Simulation summary

When platinum (Pt) in Im3̄m is calculated with r²SCAN, the D_calc is 20.92 g cm⁻³, the mean nearest-neighbour (NN) spacing is 2.719 Å, the a is 3.140 Å and the d_min(Pt–any atom) is 2.719 Å. Measurements on Pt (fcc, Fm-3m) find a density of 21.4 g/cm³ (293 K). When MgGeO₂ in C2/m is calculated with rev-vdW-DF2, the D_calc is 4.388 g cm⁻³, the mean nearest-neighbour (NN) spacing is 2.043 Å, the a is 4.325 Å, the b lattice parameter is 4.233 Å, the unit-cell edge length c is 10.66 Å and the conventional-cell β is 91.89 degrees. We ran rev-vdW-DF2 on Al₂TlCAs in P4mm and found that its D_calc is 5.544 g cm⁻³, its mean nearest-neighbour (NN) spacing is 2.273 Å, its a is 3.856 Å, its unit-cell edge length c is 6.956 Å and its average distance from the As site to its 4 nearest neighbors is 2.516 Å. When InB₅N₃P₃ in P3m1 is calculated with rev-vdW-DF2, the D_calc is 3.586 g cm⁻³, the mean nearest-neighbour (NN) spacing is 1.796 Å, the a is 3.021 Å, the unit-cell edge length c is 17.80 Å and the average distance from the In site to its 3 nearest neighbors is 2.160 Å. When barium disilicide (BaSi₂) in P6/mmm is calculated with r²SCAN, the D_calc is 4.286 g cm⁻³, the mean nearest-neighbour (NN) spacing is 2.747 Å, the a is 4.113 Å, the unit-cell edge length c is 5.116 Å and the average distance from the Si site to its 3 nearest neighbors is 2.375 Å. In experiments on it, a = 4.39, c = 4.83 Å (diffraction). In experiments on BaSi2 (orthorhombic BaSi2 type, Pnma), the density is 3.68 g/cm³. We ran PBE+D3(BJ) on PtMoS₄ in P6̄m2 and found that its D_calc is 6.482 g cm⁻³, its mean nearest-neighbour (NN) spacing is 2.418 Å, its a is 3.248 Å, its unit-cell edge length c is 11.76 Å and its average distance from the Pt site to its 6 nearest neighbors is 2.414 Å. We ran GGA-PBEsol on silicon carbide (SiC) in P6₃/mmc and found that its D_calc is 3.047 g cm⁻³, its mean nearest-neighbour (NN) spacing is 1.759 Å, its a is 3.071 Å, its unit-cell edge length c is 10.70 Å and its average distance from the C site to its 4 nearest neighbors is 1.829 Å. In the lab, SiC (4H, P63mc) shows a density of 3.21 g/cm³. We ran GGA-PBEsol on Sn2ScTaO6 in Fm-3m and found that its D_calc is 7.046 g cm⁻³, its mean nearest-neighbour (NN) spacing is 2.161 Å, its a is 8.079 Å and its average distance from the Sc site to its 6 nearest neighbors is 2.063 Å. We ran GGA-PBE on LiNbO3 in C2/m and found that its D_calc is 3.905 g cm⁻³, its mean nearest-neighbour (NN) spacing is 1.973 Å, its a is 5.085 Å, its b lattice parameter is 9.755 Å, its unit-cell edge length c is 5.144 Å and its conventional-cell β is 99.69 degrees. Measurements on LiNbO3 (point group 3m, R3c) find a density of 4.7 g/cm³ (single crystal). We ran r²SCAN on Ti3Mo3Al2C4 in P3m1 and found that its D_calc is 5.965 g cm⁻³, its mean nearest-neighbour (NN) spacing is 2.219 Å, its a is 3.032 Å, its unit-cell edge length c is 18.65 Å and its average first-shell bond length around the Mo site is 2.152 Å. When Cd₃BaS₄ in Pm3̄m is calculated with GGA-PBE, the D_calc is 5.057 g cm⁻³, the mean nearest-neighbour (NN) spacing is 2.914 Å, the a is 5.828 Å and the average distance from the S site to its 6 nearest neighbors is 2.914 Å. When RuIr in Pm-3m is calculated with GGA-PBE, the D_calc is 16.54 g cm⁻³, the mean nearest-neighbour (NN) spacing is 2.674 Å, the a is 3.088 Å and the average distance from the Ir site to its 8 nearest neighbors is 2.674 Å.